crystal  space group  system  theory  remark  result  measured
Li₂NbBiO₆  R3, #146  -  DFT (PBEsol)  -  lowest Γ-point phonon frequency excluding acoustic modes (imaginary reported as negative) 121.3 cm^-1; average ε∞ 5.547; directionally averaged long-wavelength refractive index 2.355  -
LuTiO₃Cl  C2/m, #12  -  DFT (PBE)  -  a 9.927 Å; lattice parameter b 3.839 Å; unit cell dimension c 9.620 Å; mass density 5.770 g/cm3; avg. NN distance rNN 2.076 Å; lattice angle β of the conventional cell 105.9 deg  -
TiSiO4  Cmmm  -2.25% biaxial strain in the (010) plane  DFT (PBEsol)  -  longest Ti–X distance (X = first-shell neighbor) 1.996 Å; perpendicular strain ε⊥ along the (010) normal 0.467 %  -
PtAgCuIn  Pmmm, #47  -  SevenNet-l3i5 (machine-learned potential)  -  lowest Γ-point phonon frequency excluding acoustic modes (imaginary reported as negative) 72.01 cm^-1  -
anatase hafnium oxide  -  -  DFT (PBEsol)  without LO-TO splitting  highest Γ-point phonon frequency 659 cm^-1  HfO2 (P21/c): highest zone-centre phonon 773 cm⁻¹ (Raman scattering)
CoNi₄Si₁₀  R3̄m, #166  -0.75% strain applied along the [0001] axis  GFN1-xTB (tight binding)  -  E_strain 0.145 meV per atom; tension-positive uniaxial stress -0.625 GPa  -
RbCdSb  P4/nmm  +1.2% biaxial strain in the (001) plane  DFT-LDA  -  E_strain 1.606 meV per atom; average in-plane normal stress (+ tensile, − compressive) 0.649 GPa  -
A15 trivanadium silicide  Pm3̄n, #223  (111) in-plane biaxial strain of +0.5%  DFT (r2SCAN)  -  volume per atom 12.8 Å^3/atom  unstrained V3Si (Pm-3n): volume 13.24 Å³/atom (diffraction)
VSnSe4  -  sheet, +1% uniaxial strain in its plane, at right angles to a shortest lattice vector  DFT (PBEsol)  -  work function φ 5.45 eV  -
VReS₄  -  two-dimensional structure  hybrid DFT (HSE06)  -  computed lowest direct bandgap 1.879 eV  -
PbSn₄S₅  I4/mmm, #139  -  optB86b-vdW  -  volume per atom 24.7 Å^3/atom  -
LaTiFe₄Si₄  C2/m, #12  -  DFT (PBE)  -  smallest first-neighbour distance of silicon 2.199 Å; longest Si–X distance (X = first-shell neighbor) 2.470 Å  -